First-principles data

Compound & Symmetry & Case & Functional & Remark & Result & experiment \\
\hline
ZnBe3Se4 & P-43m & at 4 GPa & DFT-PBEsol & - & minimum optical phonon frequency ω_min at the Γ point (imaginary modes negative) 98.67 cm^-1; average high-frequency dielectric constant 6.462; average κL at room temperature 33.20 W m⁻¹ K⁻¹; average lattice thermal conductivity of the isotopically pure crystal at room temperature 38.45 W m⁻¹ K⁻¹; orientationally averaged refractive index in the long-wavelength limit 2.542; birefringence Δn (ne − no) 0.000 & - \\
Bi2Te2Se & P2_1/m & - & DFT-r2SCAN & without LO-TO splitting & highest Γ-point phonon frequency 162 cm^-1 & Bi2Te2Se (R-3m): highest zone-centre phonon = 155 cm⁻¹ (at 10 K, by Raman scattering, on a single crystal) \\
TaPb2ScO6 & Amm2 & - & DFT-PBEsol & - & minimum optical phonon frequency ω_min at the Γ point (imaginary modes negative) 44.56 cm^-1; average high-frequency dielectric constant 6.251; orientationally averaged refractive index in the long-wavelength limit 2.500 & TaPb2ScO6 (perovskite): refractive index = 2.471 (single crystal, at 633 nm, prism critical angle) \\
RhLiS2 & P-3m1 & - & DFT-PBEsol & - & volume 15.3 Å3/atom & - \\
CuLaSc2 & P4mm & - & PET-OMat-S (machine-learned potential) & - & ΔHf -0.05 eV/atom & - \\
MgO & - & +2% uniaxial strain along [001] & DFT-r2SCAN & - & ρ 3.587 g cm⁻³; average nearest-neighbor distance 2.088 angstrom; smallest first-neighbour distance of oxygen 2.088 angstrom; longest center-to-vertex distance in the O coordination polyhedron 2.139 angstrom; mean lateral strain ε_lat -0.434 % & unstrained MgO (Fm-3m): density = 3.58 g/cm³ (Irtran 5) \\
Ru4CrNb3 & Im-3m & - & DFT-PBEsol & - & ΔHf -0.10 eV/atom & - \\
SrTiNb2O8 & C2/m & on the lattice of SrGeNb2O8 & DFT-r2SCAN & - & minimum optical phonon frequency ω_min at the Γ point (imaginary modes negative) 30.27 cm^-1 & - \\
cubic Laves phase Al2Ca & - & - & r2SCAN+SOC & - & mean density of states in a window of roughly ±0.2 eV centred on EF 0.434 states/eV per atom & - \\
ordered In0.4Ga0.4Al0.2Sb & Imm2 & - & DFT-HSE06 & - & conduction-band effective mass 0.04 m0 & - \\
rock-salt InP & Fm-3m & -2.25% uniaxial strain along [111], other dimensions held & revTPSS & - & mean density of states in a window of roughly ±0.2 eV centred on EF 0.506 states/eV per atom; average vF 7.229 10⁵ m/s; strain energy 4.832 meV per atom; axial stress under uniaxial loading (tensile positive) -2.886 GPa & - \\
As4Se3 & R-3m & at 3 GPa & sX-LDA & - & calculated band gap 0.00 eV & - \\
LaFeGe3 & I4mm & -0.75% biaxial strain in the (001) plane & SevenNet-0 (machine-learned potential) & - & volume 19.0 Å3/atom & unstrained LaFeGe3 (I4mm): volume = 19.01 Å³/atom (295 K, diffraction) \\
Zn2CdSe3 & P3m1 & at 1.5 GPa & r2SCAN+rVV10 & - & volume 23.8 Å3/atom & - \\
Zn4AgInLa6 & I4/mmm & - & MACE-MPA-0 (machine-learned potential) & - & ΔHf -0.35 eV/atom & - \\
L12-ordered Pt3Cr & - & -1.5% biaxial strain in the (001) plane & DFT-HSE06 & - & minimum optical phonon frequency ω_min at the Γ point (imaginary modes negative) 119.1 cm^-1 & - \\
Cu3Ga2YO6 & C2/m & - & DFT-HSE06 & - & ρ 5.778 g cm⁻³; average nearest-neighbor distance 1.908 angstrom; unit-cell edge length a 5.456 angstrom; cell parameter along the b axis 9.451 angstrom; c-axis lattice parameter 6.022 angstrom; lattice angle β of the conventional cell 107.6 degrees & - \\
Al5P2As2Sb & Imm2 & at 6 GPa & DFT-HSE06 & - & calculated band gap 1.38 eV & - \\
MgZn4S5 & R3m & - & PBEsol+D4 & - & volume 19.5 Å3/atom & - \\
In2CdGeSb4 & I-42m & - & DFT (LDA) & - & stiffness matrix element C44 29.83 GPa; frequency of the highest optical mode at Γ in the computed cell 212.1 cm^-1; νH 0.296; isotropic aggregate VP 3.662 km s⁻¹; aggregate shear-wave velocity VS 1.971 km s⁻¹; Debye temperature from elastic constants 206.5 K & - \\
Cd2PbRb2Se4 & C2/m & +2% uniaxial strain along [010] & TASK & - & calculated band gap 2.62 eV & - \\
RhMo3 & Immm & - & DFT-PBEsol & - & minimum optical phonon frequency ω_min at the Γ point (imaginary modes negative) 97.55 cm^-1 & - \\
TiRh3 & Pm-3m & +3% uniaxial strain along [001], other dimensions held & DFT-HSE06 & - & calculated band gap 0.00 eV & unstrained TiRh3 (Pm-3m): band gap = 0 eV (a metal, no gap) \\
ordered Mg0.5Cd0.5 & P4/mmm & on the lattice of PdCd & DFT-PBEsol & - & mean density of states in a window of roughly ±0.2 eV centred on EF 0.281 states/eV per atom; isotropically averaged Drude plasma energy 8.883 eV; bare in-plane plasma frequency ωp,ab 8.544 eV; c-axis unscreened plasma energy 9.525 eV; ρ0λ averaged over transport directions 8.579 10⁻¹⁶ Ω m²; ab-plane ρ × λ 9.248 10⁻¹⁶ Ω m² & - \\